{"formula": "HgTe", "sg": "F-43m", "xc": "PET-OMAD-S (machine-learned potential)", "volume [Å³ per atom]": 35, "lab value": "volume 34.01 Å³/atom (diffraction)"}
{"formula": "Ag2SiS2Te", "sg": "Imm2", "xc": "r²SCAN", "remark": "without LO-TO splitting", "highest zone-center phonon frequency [cm⁻¹]": 551}
{"formula": "trigonal beryllium monosulfide", "sg": "#164", "xc": "r2SCAN+D3(BJ)", "computed smallest direct gap [eV]": 5.218}
{"formula": "cubic AlAg₂La", "sg": "#225", "xc": "PET-OMat-S (machine-learned potential)", "volume [Å³ per atom]": 22}
{"formula": "rhombohedral HfTeCl₂", "sg": "#160", "xc": "TPSS", "formation energy [eV per atom]": -0.9}
{"formula": "tetragonal GaCu₂TiLa", "sg": "#119", "xc": "r²SCAN", "density of states within about 0.2 eV of the Fermi level [states/eV per atom]": 0.834, "Drude plasma energy (mean over directions) [eV]": 2.323, "Drude plasma energy (in the basal plane) [eV]": 2.345, "resistivity times mean free path, ρλ (mean over directions) [10⁻¹⁶ Ω m²]": 22.12, "resistivity times mean free path, ρλ (in the basal plane) [10⁻¹⁶ Ω m²]": 21.44}
{"formula": "cinnabar (HgS)", "sg": "P3221", "xc": "LDA", "computed smallest direct gap [eV]": 0.970, "lab value": "band gap 2.0 eV (hexagonal, 300 K)"}
{"formula": "LuSc2InN4", "sg": "I4/mmm", "xc": "HSE06", "computed band gap [eV]": 1.7}
{"formula": "Fe3NiB2", "sg": "Fmm2", "xc": "PBEsol", "net magnetic moment [μB per atom]": 1.0}
{"formula": "InGa4P2As3", "sg": "R3m", "case": "+2.4% biaxial strain in the (0001) plane", "xc": "GFN1-xTB (tight binding)", "remark": "without LO-TO splitting", "highest zone-center phonon frequency [cm⁻¹]": 350}
{"formula": "hexagonal Hf₂ZrB₆", "sg": "#191", "xc": "PET-OMat-S (machine-learned potential)", "formation energy [eV per atom]": -1.0}
{"formula": "tetragonal AlGaIn₂Sb₄", "sg": "#82", "xc": "PET-OMat-S+D3(BJ) (machine-learned potential)", "elastic Debye temperature [K]": 215.5}
{"formula": "cubic Ni₄PdSc", "sg": "#216", "case": "uniaxial strain ε = -3% along [110]", "xc": "r²SCAN", "density [g/cm³]": 8.609, "mean distance to the nearest neighbour [Å]": 2.460, "shortest distance from Pd to its first shell of neighbours [Å]": 2.725, "longest distance from Pd to its first shell of neighbours [Å]": 2.933, "mean transverse strain [%]": 0.920}
{"formula": "orthorhombic AlRbS₂", "sg": "#40", "xc": "SG4", "remark": "doubtful", "hole mass (harmonic mean over directions) [m_e]": 2.344}
{"formula": "CoAg4Sn", "sg": "C2/m", "xc": "GAM", "density of states within about 0.2 eV of the Fermi level [states/eV per atom]": 0.762, "spin polarisation near the Fermi level [%]": -59.47, "largest spin moment on one atom [μB]": 1.824}
{"formula": "rhombohedral Al₄As₃Sb", "sg": "#160", "xc": "r²SCAN", "formation energy [eV per atom]": -0.5}
{"formula": "tetragonal ZrHf₃O₈", "sg": "#121", "xc": "MS0", "volume [Å³ per atom]": 11}
{"formula": "tetragonal Pt₅Co", "sg": "#123", "xc": "MACE-MPA-0 (machine-learned potential)", "shear modulus (Hill average) [GPa]": 72.14, "Young's modulus (Hill average) [GPa]": 197.8, "elastic constant C11 [GPa]": 401.0, "elastic constant C12 [GPa]": 160.4, "elastic constant C13 [GPa]": 216.2, "elastic constant C33 [GPa]": 315.9}
{"formula": "NiAs-type MgSe", "sg": "P63/mmc", "xc": "TASK", "computed smallest direct gap [eV]": 4.907, "lab value": "MgSe (zinc blende, F-43m): band gap 4.05 eV (300 K)"}
{"formula": "foordite (tin niobate)", "case": "-1.5% biaxial strain parallel to (001)", "xc": "PBEsol", "remark": "without LO-TO splitting", "highest zone-center phonon frequency [cm⁻¹]": 887}
{"formula": "ZrNiGe", "sg": "P4/nmm", "xc": "r²SCAN", "resistivity times mean free path, ρλ (along c) [10⁻¹⁶ Ω m²]": 43.11}
{"formula": "rhombohedral Al₄InP₂Sb₃", "sg": "#160", "case": "at the lattice parameters of InAl₄P₂As₃", "xc": "LDA", "density of states within about 0.2 eV of the Fermi level [states/eV per atom]": 0.097}
{"formula": "monoclinic AuAs₃O₈", "sg": "#12", "xc": "HSE06", "computed smallest direct gap [eV]": 2.275}
{"formula": "orthorhombic Ag₄HfMg", "sg": "#65", "xc": "r²SCAN", "lattice constant a [Å]": 4.904, "lattice constant b [Å]": 8.911, "lattice constant c [Å]": 4.932, "density [g/cm³]": 9.775, "mean distance to the nearest neighbour [Å]": 2.865, "shortest distance from Hf to its first shell of neighbours [Å]": 2.866}